Crystal, Symmetry, System, Theory, Remark, Result, lab value
SnZnAsP, I212121, 1 + 1 superlattice, mBEEF, doubtful: it includes the strain energy of another functional's geometry, formation energy from the elements -0.21 eV per atom, -
PtNiSrGe, P2/m, 1 + 1 superlattice, DFT-r2SCAN, -, avg. distance from Ni to its 6 NNs 2.508 Å; avg. distance from Pt to its 6 NNs 2.571 Å, -
Fe4CoIr7, Cmmm, -, DFT-HSE06, not the ground state; doubtful: it includes the strain energy of another functional's geometry, formation energy from the elements -0.02 eV per atom, -
L12 NbCo3, Pm-3m, -, HLE17, -, density of states within about 0.4 eV of the Fermi energy 1.020 states/eV per atom, -
Ga3RhCoMg2, P2/m, 2 + 2 superlattice, DFT-PBEsol, -, computed energy band gap 0.00 eV, -
VInO4, I41/a, -, DFT-PBEsol, -, atomic volume 10.9 A^3/atom, VInO4 (Cmcm): volume 13.53 Å³/atom (diffraction)
HfTiCo2B6, Amm2, 1 + 1 superlattice, r2SCAN+rVV10, -, density of states within about 0.4 eV of the Fermi energy 0.218 states/eV per atom, -
BiInAsP, R3m, 1 + 1 superlattice, PET-OMAD-S (machine-learned potential), -, B0 62 GPa, -